According to DFT (r2SCAN), CeHf7O16 (P1) has a cell volume per atom of 11.5 A^3/atom. According to DFT (r2SCAN), Mn₂Fe₃Ga₃ (Cm) has a compression modulus of 119 GPa. At the r2SCAN+D4 level, Si₂Te (Cmcm) shows a magnetic moment of 0.00 Bohr magnetons per atom. According to r2SCAN+rVV10, CaSbO₂I (Cmcm) has a modulus of elasticity in shear of 29 GPa and a Young modulus of 74 GPa. At the r2SCAN+D4 level, LiBiGe₃Te₅ (R3m) shows a calculated energy band gap of 0.99 eV. According to DFT (r2SCAN), Al₃C (R3̄m) has a modulus of elasticity in shear of 72 GPa and a Young modulus of 180 GPa. At the DFT (r2SCAN) level, the (001) surface of TaB (Cmcm) shows a surface energy of 3.61 J/m2. Experiment gives Al4SiC4 (P63mc) a band gap of 2.5 eV (hexagonal wurtzite-type Al4SiC4, phase modulated spectroscopic ellipsometry). According to G0W0 with the Wannier-Mott model (from r2SCAN), alpha-Al₄SiC₄ (remark: estimated for the indirect exciton, with the direct one at 2.86 eV, and with the binding by the Wannier-Mott model) has a calculated G0W0+BSE optical gap of 2.15 eV. At the r2SCAN+rVV10 level, LiMnO4·3H2O (P63mc) shows a compression modulus of 29 GPa. According to DFT (r2SCAN), Ti₃VMo (P2₁/m) has a compression modulus of 128 GPa. At the r2SCAN+rVV10 level, As₂TeSe₂(401) (C2/m) shows a surface energy of 0.22 J/m2. According to r2SCAN+rVV10, Zn₂SnS₄ (I4̄2m) has an E_form of -0.73 eV/atom. At the r2SCAN+U level, double perovskite Ca₂NiWO₆(010) shows a surface energy of 1.17 J/m2. According to hybrid DFT (HSE06), cubic K₂Sn₂O₃ has a calculated energy band gap of 1.75 eV. According to DFT (r2SCAN), LaNiO₂(O₂) (P2₁/c) has a cell volume per atom of 11.9 A^3/atom. At the AFQMC on cohesion (with the RPA's size correction) level, Cs₂Ba₂O₃ (R3̄m) shows an E_coh (AFQMC) of 3.98 eV/atom and a relative correlation contribution to the cohesive energy of 48 %.